Simulation summary

1. barium indium oxide Ba2In2O5 in P4/mmm, #123: HSE calculated Eg 1.44 eV; vs observed: Ba2In2O5 (Ima2): optical gap 2.94 eV (at an unstated temperature, by diffuse reflectance spectroscopy, on a polycrystal)